Dy4MgRu [F-43m] by r2SCAN, for the best-conducting or the mean polarisation (remark: above a zero of ε1 at 0.76 eV that is too damped to count) -> ħω_p of the lowest plasmon (most conductive polarisation or polarisation average) 12.30 eV
CaCu2Ga [Pnma], (011) surface by r2SCAN -> specific surface energy 1.1 J/m²
PbCeTeO6 [P2_12_12_1] by PBEsol -> magnetic moment 0.0 μB/atom
AgCuBeSnTe4 [I-4] by HSE06+D3 -> computed band gap Eg 0.8 eV
hafnium chloride (HfCl2) [P6_3/mmc] by HSE06 -> computed band gap Eg 1.4 eV
MgGa2SiAs4 [I-4] by r2SCAN+rVV10, without spin-orbit coupling, over all directions -> effective mass of electrons 0.14 m₀
Y3Sn2SbTe8 [C2/m] by r2SCAN+rVV10 -> average volume per atom 35 Å³ per atom
Pd4Ag3Hg [Pmmm] by r2SCAN -> shear modulus 30 GPa, elastic modulus (E) 84 GPa
rock-salt InTe by r2SCAN+rVV10 -> transparency bandwidth above the lowest plasmon energy 0.09 eV, hyperbolic bandwidth 0.00 eV, chroma in the L*a*b* color space 17, L* colour parameter 73, redness (a*) -10, yellowness (b*) -14
silver zinc phosphide (Ag4ZnP12) [P2_1] by r2SCAN -> average volume per atom 19 Å³ per atom
BeSiP2 [P-4m2] by r2SCAN -> high-frequency dielectric constant ε∞ 8.68, lowest optical phonon frequency ω_opt(Γ) 199 cm^-1, highest zone-centre vibrational frequency including the LO shift 629 cm^-1, mean infrared-active phonon frequency 393 cm^-1
ordered Ga0.6Al1.4Se3 [Cc] by r2SCAN -> volumetric mass density 4.15 g/cm^3, cohesive energy (E_coh) 3.77 eV per atom
Hf3CN [R3m] by Meep, on r2SCAN -> 193 nm extinction ratio as a wire-grid polarizer 29.8 dB, wire-grid transmission for the passed polarisation at 193 nm 27 %
hafnium niobium nitride (Hf5Nb2N7) [P-1] by r2SCAN -> average volume per atom 11 Å³ per atom
cubic SnTe by r2SCAN+rVV10 -> ΔHf -0.3 eV per atom [experiment: formation enthalpy = -60.67 kJ/mol (298 K, mass spectrometry of the vapour)]
Sr2Bi2ZnTi3O12 [Cm], (110) surface by r2SCAN (remark: may be polar) -> specific surface energy 1.2 J/m²